Simulation summary

Experiment gives unstrained GeS2 (amorphous) an optical gap of 3.07 eV. With HISS, we obtain for GeS2 (I-42d) (+1.2% biaxial strain in the (110) plane) a calculated VBM–CBM gap of 4.35 eV. Calculations on Na$_{2}$ZnSiS$_{2}$Se$_{2}$ (No. 42) (biaxially strained by +1.2% in the (010) plane) with r2SCAN meta-GGA yield a static ε$_{r}$ of 7.4. Calculations on Zr2SnPtSe8 (P3m1) with HSE06+D3(BJ) yield an E$_{f}$ of -0.99 eV atom⁻¹. Calculations on CdBeZn$_{2}$S$_{4}$ (No. 160) with GGA-PBEsol yield a bulk modulus B$_{0}$ of 75 GPa. Calculations on Mg3Zn2Ag3 (P-62m) with SevenNet-0 (machine-learned potential) yield a min. optical phonon freq. at Γ (imag. as negative) of 56.86 cm⁻¹. Calculations on CuInSiS$_{4}$ (No. 82) (biaxially strained by +1% in the (001) plane) with HSE06 hybrid DFT yield a calculated VBM–CBM gap of 2.67 eV. Calculations on InGaS2 (P21/m) (+2.4% biaxial strain in the (010) plane) with DFT-LDA yield a min. optical phonon freq. at Γ (imag. as negative) of 35.74 cm⁻¹. With rigid-ion Morse (force field), we obtain for Mg$_{3}$ZnO$_{4}$ (No. 47) (8 GPa) a cell volume per atom of 9.0 Å3/atom. Calculations on GaAl$_{2}$As$_{3}$ (No. 44) with GGA-PBEsol yield a cell volume per atom of 22.8 Å3/atom. Calculations on ZnLaSn (No. 139) with r2SCAN meta-GGA yield a cell volume per atom of 26.5 Å3/atom. Calculations on PdPtAgIn (I4/mmm) with DFT-LDA yield a D(E) averaged from about 0.2 eV below to about 0.2 eV above E$_{F}$ of 0.317 states/eV per atom. With PET-OMat-S (machine-learned potential), we obtain for LaMgNi$_{2}$Ga$_{2}$ (No. 164) (9 GPa) a min. optical phonon freq. at Γ (imag. as negative) of 83.57 cm⁻¹. Calculations on CaAgCu (No. 129) with GGA-PBEsol yield a bulk modulus B$_{0}$ of 54 GPa. With HSE06 hybrid DFT, we obtain for Ba$_{2}$MnO$_{3}$ (No. 71) a D(E) averaged from about 0.2 eV below to about 0.2 eV above E$_{F}$ of 0.100 states/eV per atom, a degree of spin polarisation around E$_{F}$ of -18.61 % and a maximum spin magnetic moment on a single atom of 3.422 μ_B. With WC, we obtain for Hf$_{2}$AlO (No. 194) (remark: doubtful: it includes the strain energy of another functional's geometry) an E$_{f}$ of -1.38 eV atom⁻¹. With GGA-PBEsol, we obtain for silver tetraiodomercurate (No. 111) (remark: without LO-TO splitting) a highest Γ-point phonon frequency of 125 cm⁻¹. Calculations on Zr$_{6}$PdIn (No. 200) with HSE12 yield a cell volume per atom of 21.4 Å3/atom. Calculations on BaCu$_{2}$GeS$_{4}$ (No. 152) (+1.6% equibiaxial strain in (0001), other strain components zero) with GGA-PBEsol (remark: without LO-TO splitting) yield a highest Γ-point phonon frequency of 370 cm⁻¹. Calculations on Zn$_{2}$GeSiN$_{4}$ (No. 121) with r2SCAN meta-GGA yield an E$_{f}$ of -0.58 eV atom⁻¹. When unstrained Lu2V2O7 (Fd-3m) is measured, the ordered moment is 0.97 μB (powder, for V, 5 K, SQUID saturation moment per V). Calculations on pyrochlore Lu$_{2}$V$_{2}$O$_{7}$ (No. 227) (uniaxial [110] strain of +1.2%) with HSE06 hybrid DFT yield a maximum spin magnetic moment on a single atom of 0.880 μ_B, a ΔE vs. the undeformed cell of 1.218 meV per atom and a uniaxial stress σ (positive in tension) of 2.944 GPa. With r2SCAN meta-GGA, we obtain for Na$_{2}$LiAgAu$_{2}$C$_{6}$ (No. 5) a calculated VBM–CBM gap of 2.14 eV. With HSE06 hybrid DFT, we obtain for TaV$_{3}$Zn$_{2}$C$_{2}$ (No. 156) an E$_{f}$ of -0.46 eV atom⁻¹. With WC, we obtain for KSr2AsO (P4/mmm) a hole eff. mass (directional harmonic avg.) of 0.272 m₀. Calculations on LiSb3O4I2 (Amm2) with SevenNet-l3i5+D3(BJ) (machine-learned potential) yield a min. optical phonon freq. at Γ (imag. as negative) of 48.84 cm⁻¹.